Computed values

With mTASK, we obtain for HfRb2Br4I2 in C2/m, #12 (remark: doubtful) an electron effective mass of 1.76 m_e. With GGA-PBEsol, we obtain for Au in Im-3m, #229 a volume of 17 Å³/atom. Experiment gives Au (Fm-3m) a volume of 16.96 Å³/atom (diffraction). Calculations on SnZnCu2S4 in P-42m, #111 ((001) in-plane biaxial strain of -2.4%) with PET-OMAD-S (machine-learned potential) (remark: without LO-TO splitting) yield a highest zone-center phonon of 330 cm-1. In experiments on unstrained SnZnCu2S4 (I-4), the highest zone-centre phonon is 352 cm⁻¹ (single crystal, polarised Raman scattering). Calculations on HfCuN2 in I41/amd, #141 with HSE yield a density of states within about 0.2 eV of the Fermi level of 0.229 states/eV per atom.